Y3Ga2SnGe [Cm] was studied in r2SCAN+SOC, where its formation energy equals -0.82 eV per atom.

PtAlO4 [Cmmm, #65] was studied in DFT (r2SCAN), where its density equals 7.970 g cm⁻³ and its mean nearest-neighbour distance equals 1.910 angstrom.

Within r2SCAN+D3(BJ), C14H12Br4 [P-1] is found to have a theoretical energy band gap of 2.55 eV.

Within SevenNet-0 (machine-learned potential), Ir7Ga [Fm-3m, #225] is found to have a formation energy of -0.08 eV per atom.

In3GaAl6As6Sb4 [C2, #5] was studied in sX-LDA, where its theoretical energy band gap equals 1.00 eV.

Within PET-OMat-S (machine-learned potential), Ti2TaCu [I4/mmm, #139] (remark: without LO-TO splitting) is found to have a highest-frequency Γ mode without LO–TO splitting of 289 1/cm.

Within DFT (LDA), Ti2VPt [Ama2, #40] (remark: doubtful: it includes the strain energy of another functional's geometry) is found to have a formation energy of -0.62 eV per atom.

Within MACE-MPA-0 (machine-learned potential), Cu2CdHfSe4 [I-42m, #121] (uniaxial [001] strain of +0.5%) is found to have an energy relative to the unstrained structure of 0.061 meV atom⁻¹ and a uniaxial normal stress (compression negative) of 0.159 GPa.

Within DFT (r2SCAN), BaMoPO6 [P-31c, #163] is found to have a density of 4.862 g cm⁻³, a mean nearest-neighbour distance of 1.855 angstrom, a unit-cell parameter a of 5.011 angstrom, a c-axis length of 11.32 angstrom and a mean bond length between the P site and its 6 nearest neighbours of 1.719 angstrom.

Within HSE06+D3, SO2 [Aea2, #41] (uniaxial [010] strain of +1%) is found to have a theoretical energy band gap of 4.55 eV.

In7GaSe4S4 [P3m1, #156] (uniaxial [0001] strain of -0.75%) was studied in PET-OMat-S+D3(BJ) (machine-learned potential), where its mean atomic volume equals 27.1 Å3/atom.

Within WC, K2In2S3Te [C2, #5] is found to have a theoretical energy band gap of 1.79 eV.

Within hybrid DFT (HSE06), hexagonal SrNiO3 [P63/mmc, #194] ((11-20) in-plane biaxial strain of +2.4%, no out-of-plane cell relaxation) is found to have a theoretical direct band gap of 3.276 eV, an energy relative to the unstrained structure of 11.21 meV atom⁻¹ and a half-trace of the in-plane stress tensor (compression negative) of 5.965 GPa.

Ag5Al4 [Immm, #71] ((010) plane strained biaxially by +1.2%) was studied in LAK, where its theoretical energy band gap equals 0.00 eV.

Within EAM (force field), FePt6Ni [P4/mmm, #123] ((001) in-plane biaxial strain of +2%, no out-of-plane cell relaxation) is found to have an energy relative to the unstrained structure of 19.55 meV atom⁻¹ and a half-trace of the in-plane stress tensor (compression negative) of 10.84 GPa.

Within DFT (r2SCAN), galena (PbS) ((110) plane strained biaxially by +1%) is found to have an energy relative to the unstrained structure of 1.669 meV atom⁻¹ and a half-trace of the in-plane stress tensor (compression negative) of 1.037 GPa.

PtS [P42/m] (-2% biaxial strain in the (100) plane) was studied in DFT (PBEsol), where its energy relative to the unstrained structure equals 9.572 meV atom⁻¹ and its half-trace of the in-plane stress tensor (compression negative) equals -4.582 GPa.

HfMoWN3 [Imm2] (at 2.5 GPa) was studied in DFT (r2SCAN), where its density of states within about 0.2 eV of the Fermi energy equals 0.492 states/eV per atom.

In experiments on C6H4F8N2O6 (P-1), the volume is 11.69 Å³/atom (293 K, diffraction). C6H4F8N2O6 [P-1, #2] was studied in rVV10, where its mean atomic volume equals 10.5 Å3/atom.

LiCuHgSnTe4 [I-4] was studied in SevenNet-0 (machine-learned potential) (remark: without LO-TO splitting), where its highest-frequency Γ mode without LO–TO splitting equals 286 1/cm.

Within hybrid DFT (HSE06), AgCd2AlSe4 [Cm, #8] is found to have a theoretical energy band gap of 1.23 eV.

Within DFT (PBEsol), Ce4Pt3Au [Pmm2] (on the lattice of La4Pt3Au) is found to have a density of states within about 0.2 eV of the Fermi energy of 4.065 states/eV per atom, a spin polarization P close to the Fermi level of 69.30 % and a highest spin moment of any atom of 0.677 μB.

Nb3Al2 [P4/mbm] (at 10 GPa) was studied in DFT (r2SCAN), where its dilatation ΔV/V equals -5.265 %.

Within SevenNet-0 (machine-learned potential), Y5Ti3N8 [R-3m] (C2/m order with 50% unlike pairs) is found to have a mean atomic volume of 12.6 Å3/atom.